Simulation summary

Calculations on a neutral Si vacancy (site 1 of 5) in Ti8Si7Ge [P2/m] (32-atom cell) with DFT (LDA) yield an electronic density of states near the Fermi level (within about 0.4 eV) of 0.683 states/eV per atom.
With PW91, we obtain for the (100) surface of CsRbSe [P4/nmm] (8.6 Å film) a computed minimum direct energy gap of 1.725 eV.
Calculations on Hf2SiGeTe8 [Cm] with rev-vdW-DF2 yield a ΔH_mix relative to HfGeTe₄ (Cmc21) and HfSiTe₄ (Cmc21) of 0.998 meV/atom.
With DFT-r2SCAN, we obtain for tetragonal Pd₂SrAs₂ [I4/mmm] a lattice parameter a of 4.395 Å and a c-axis length of 10.32 Å. In the lab, it shows a = 4.376, c = 10.167 Å (ThCr2Si2-type, collapsed tetragonal, powder XRD).
Calculations on an O substitutional on N (ON) (site 1 of 2) in trigonal B₃N₂P [P3m1] (dopant: O, 25%) with revPBE yield an electronic density of states near the Fermi level (within about 0.4 eV) of 0.069 states/eV per atom.
With DFT-PBEsol, we obtain for the (110) surface of ZnO [F-43m] (6.4 Å film) an electron affinity (EA) of 4.7 eV. Experiment gives ZnO (P63mc) an electron affinity of 4.2 eV (approximate value).
Calculations on hexagonal GST-124 [R3̄m] with DFT (LDA) (remark: doubtful: the gap is so narrow that the bands may be crossed or inverted) yield a computed Eg of 0.0 eV.
With DFT-r2SCAN, we obtain for the (112̄0) surface plane of trigonal NaSbTe₂ [P3m1] (7.8 Å thick film) (remark: doubtful: the cells may differ in a second way, such as a distortion that only some of them made, so their differences needn't come from the stated change) a computed minimum direct energy gap of 1.156 eV. In experiments on bulk NaSbTe2 (alloy, Fm-3m), the band gap is 0.47 eV.
With PET-OMAD-S (machine-learned potential), we obtain for tetragonal SnCsI₂Cl [P4/mmm] (remark: doubtful: the cell and its end members may not have kept one structure) a ΔH_mix relative to CsSnI₃ (Pm3̄m) and CsSnCl₃ (Pm3̄m) of 4.485 meV/atom.
Calculations on Pt2GeSi [Pmn21] with DFT-PBE yield an electronic density of states near the Fermi level (within about 0.2 eV) of 0.233 states/eV per atom.
Calculations on MgCdTe2 [P3m1] with DFT-PBE yield a lattice parameter a of 4.644 Å and a c-axis length of 7.575 Å.
Calculations on a neutral Zr vacancy defect (VZr) in a sheet of ZrS₂ (zirconium disulphide) (Zr-rich environment, 36 atoms per supercell) with DFT (LDA) yield a defect formation energy of 7.3 eV.
Calculations on the (100) surface plane of orthorhombic B₃As₂Sb [Imm2] (6.9 Å thick film) with DFT-PBE (remark: doubtful: it includes the strain energy of another functional's geometry) yield a specific surface energy of 1.3 J/m^2.
With SevenNet-l3i5 (machine-learned potential), we obtain for a neutral N vacancy defect (VN) in cubic AlY₃N₄ [P4̄3m] (32-atom supercell, referenced to the pure elements) a defect formation energy of 3.1 eV.
With DFT-PBE, we obtain for the (010) surface of NiSi [Pmmn] (9.9 Å film) a specific surface energy of 1.6 J/m^2.
Calculations on Y4MgZnSe8 [F-43m] with PET-OMAD-S (machine-learned potential) yield a transverse sound velocity vt of the polycrystalline aggregate of 2.004 km/s and a Debye temperature (elastic) of 224.2 K.
With DFT-PBEsol, we obtain for hexagonal BiSnCu₂ [P6̄m2] a V/N of 20 Å3/atom.
With DFT (LDA), we obtain for the (100) surface plane of orthorhombic AlInN₂ [Pna2₁] (8.6 Å thick film) an electron affinity (EA) of 4.5 eV.
With PBE+D3(BJ), we obtain for a two-dimensional structure of rhombohedral NbSTe [R3m] (layer count 1) an electronic density of states near the Fermi level (within about 0.2 eV) of 1.130 states/eV per atom.
Calculations on Ba4Y2ScInSe10 [Cm] with PET-MAD-S 1.6 (machine-learned potential) yield a bulk modulus of 35 GPa.
With PBEsol+D3(BJ), we obtain for the (11-20) surface of Cs2HF [R-3m] (4.4 Å film) an ionization energy of 3.1 eV.
With DFT-PBEsol, we obtain for the (101) surface plane of tetragonal CuO (copper monoxide) [P4₂/mmc] (5.0 Å thick film) an electronic density of states near the Fermi level (within about 0.2 eV) of 0.665 states/eV per atom.
Calculations on a neutral N vacancy defect (VN) (next to 3 Si) in tetragonal HfSi₅N₈ [I4̄] (supercell size: 28 atoms) with DFT (LDA) (remark: doubtful: the moment doesn't fit the electron count, so bands are partly filled on this k-mesh) yield a computed largest spacing between adjacent energy levels near the Fermi level of 1.403 eV and a computed E_LUMO − E_HOMO of 0.000 eV.
With DFT-PBEsol, we obtain for the (100) surface plane of tetragonal LiBaTeF [P4/nmm] (4.5 Å thick film) a specific surface energy of 0.5 J/m^2.
With DFT-r2SCAN, we obtain for monoclinic Al₂In₂AsPSb₂ [Pm] (remark: doubtful: it includes the strain energy of another functional's geometry) a ΔH_mix relative to InAlAsSb (R3m) and InAlPSb (R3m) of 1.428 meV/atom.
With DFT-PBEsol, we obtain for Nb substituting for Mo in WMoO6 [P4cc] (1 in 4) (remark: doubtful: the moment doesn't fit the electron count, so bands are partly filled on this k-mesh) a total magnetization of the cell of 0.537 μB and a maximum atom-resolved spin moment of 0.062 μB.
Calculations on the (101̄0) surface plane of rhombohedral K₂ClBr [R3̄m] (7.6 Å thick film) with DFT-PBEsol yield a computed Eg of 2.7 eV.
Calculations on neutral B at an interstitial site (Bᵢ) in hexagonal Nb₃TaC₄ [P6̄m2] (supercell size: 32 atoms) with DFT-PBE yield an electronic density of states near the Fermi level (within about 0.4 eV) of 0.346 states/eV per atom.
With DFT-r2SCAN, we obtain for a Zr substitutional on Hf (ZrHf) (next to 6 N) in trigonal NbHf₂CN₂ [P3m1] (on 1 of 8 sublattice sites) an electronic density of states near the Fermi level (within about 0.4 eV) of 0.279 states/eV per atom.
With DFT-r2SCAN, we obtain for a sheet of HfTe2 [P-3m1] (1 layer) a vacuum work function of 4.8 eV.
Calculations on a neutral Br vacancy in Li2BrI [P3m1] (36-atom cell, from the pure elements) with PBE+D3(BJ) (remark: doubtful: it includes the strain energy of another functional's geometry) yield a defect formation energy of 4.7 eV.
With rev-vdW-DF2, we obtain for a two-dimensional structure of hexagonal BAs (boron monoarsenide) [P6̄m2] (N = 4 layers) a cleaving energy of 0.3 J/m^2.